{"formula": "MnFe2Si3", "sg": "Cmmm", "case": "constrained to the MnFe2Ge3 lattice", "xc": "DFT-PBEsol", "average DOS within approximately ±0.2 eV of the Fermi level [states/eV per atom]": 0.619, "spin polarisation in the vicinity of the Fermi level [%]": -53.16, "G_Hill [GPa]": 84.97, "E_Hill [GPa]": 207.8, "highest spin moment of any atom [μB]": 1.785, "Poisson's ratio from the Hill-averaged bulk and shear moduli": 0.223}
{"formula": "Ta2Re2STe7", "sg": "P3m1", "xc": "DFT-PBEsol", "magnetization M [μB per atom]": 0.05}
{"formula": "SnPt4S10", "sg": "C2/m", "case": "at p = 3 GPa", "xc": "rev-vdW-DF2", "V/N [Å^3/atom]": 18.0}
{"formula": "TlIrS2", "sg": "P6_3/mmc", "xc": "DFT-r2SCAN", "elastic stiffness constant C44 [GPa]": 19.47, "Poisson's ratio from the Hill-averaged bulk and shear moduli": 0.328, "polycrystalline longitudinal elastic wave velocity vl [km/s]": 3.546, "S-wave velocity of the polycrystalline material [km/s]": 1.796, "elastic-constant Debye temperature TD [K]": 219.1}
{"formula": "NaTiS2", "sg": "P-3m1", "case": "at 5 GPa", "xc": "DFT-r2SCAN", "V/N [Å^3/atom]": 17.0, "experiment": "NaTiS2 (R-3m) at ambient pressure: volume = 17.87 Å³/atom (diffraction)"}
{"formula": "CoPt3Ni12", "sg": "P4/mmm", "xc": "PBEsol+DMFT", "maximum dynamically screened moment of a d shell in the paramagnetic state [μB]": 1.456, "largest instantaneous d-shell moment m_inst [μB]": 1.813, "effective mass enhancement": 2.382}
{"formula": "Mn3Al2B2", "sg": "Cmmm", "case": "spin-polarized, FM", "xc": "TASK", "magnetization M [μB per atom]": 1.13}
{"formula": "GeSi5", "sg": "C222", "case": "under biaxial strain of +3% in the (001) plane", "xc": "MACE-MPA-0 (machine-learned potential)", "strain energy per atom [meV atom⁻¹]": 14.20, "average in-plane stress (σxx + σyy)/2 (tensile > 0) [GPa]": 3.618}
{"formula": "Ta2AgCo3Ni2", "sg": "Cmmm", "xc": "DFT-PBEsol", "remark": "without LO-TO splitting", "highest Γ-point phonon frequency [cm-1]": 279}
{"formula": "Zr2SOH2Br2", "sg": "Pm", "case": "+3.6% shear deformation between [100] and [010]", "xc": "DFT (LDA)", "calculated band gap Eg [eV]": 2.19}
{"formula": "langasite-type La3Ga5SnO14", "case": "under biaxial strain of -2% in the (0001) plane", "xc": "DFT-HSE06", "calculated smallest valence-to-conduction band gap at the same k-point [eV]": 5.367, "strain energy per atom [meV atom⁻¹]": 8.352, "average in-plane stress (σxx + σyy)/2 (tensile > 0) [GPa]": -4.580, "experiment": "unstrained La3Ga5SnO14 (langasite family, P321): band gap = 4.6 eV"}
{"formula": "Ca3Ag2Ga", "sg": "P4/mmm", "case": "under biaxial strain of -2% in the (100) plane", "xc": "rev-vdW-DF2", "calculated band gap Eg [eV]": 0.00}
{"formula": "PbMnO2", "sg": "R-3m", "xc": "DFT-r2SCAN", "magnetization M [μB per atom]": 0.00}
{"formula": "B19 WIr", "sg": "Pmma", "xc": "optB88-vdW", "E_form [eV per atom]": -0.31}
{"formula": "Sr2TaNbO7", "sg": "Amm2", "xc": "SCAN+rVV10", "remark": "doubtful: it includes the strain energy of another functional's geometry", "E_form [eV per atom]": -3.35}
{"formula": "CaRuPtSi2", "sg": "I-4m2", "xc": "DFT-HSE06", "remark": "doubtful: it includes the strain energy of another functional's geometry", "E_form [eV per atom]": -0.99}
{"formula": "Cd4SSe2Te", "sg": "P-4m2", "case": "+1% strain along the [001] axis, no transverse cell relaxation", "xc": "DFT-PBEsol", "directionally averaged hole effective mass (harmonic mean) [mₑ]": 0.135, "strain energy per atom [meV atom⁻¹]": 0.326, "uniaxial stress (+ tensile, − compressive) [GPa]": 0.606}
{"formula": "HfV4C4P", "sg": "I4/mmm", "xc": "DFT-r2SCAN", "E_form [eV per atom]": -0.29}
{"formula": "ScCoSiC", "sg": "Pmc2_1", "xc": "DFT (LDA)", "average DOS within approximately ±0.4 eV of the Fermi level [states/eV per atom]": 0.581}
{"formula": "RbGdSeS", "sg": "P2/m", "xc": "DFT-HSE06", "remark": "without LO-TO splitting", "highest Γ-point phonon frequency [cm-1]": 239}
{"formula": "Pb4HgS3Se2", "sg": "I4mm", "xc": "DFT-r2SCAN", "calculated band gap Eg [eV]": 0.00}
{"formula": "Cr3Mo3Sn2", "sg": "R-3", "xc": "DFT-PBEsol", "remark": "without LO-TO splitting", "highest Γ-point phonon frequency [cm-1]": 284}
{"formula": "SrBaO4", "sg": "C2/m", "xc": "RS-DDH", "calculated smallest valence-to-conduction band gap at the same k-point [eV]": 5.183}
{"formula": "InGa6P7", "sg": "I-4m2", "case": "+2% biaxial strain in the (110) plane", "xc": "DFT-HSE06", "V/N [Å^3/atom]": 21.5}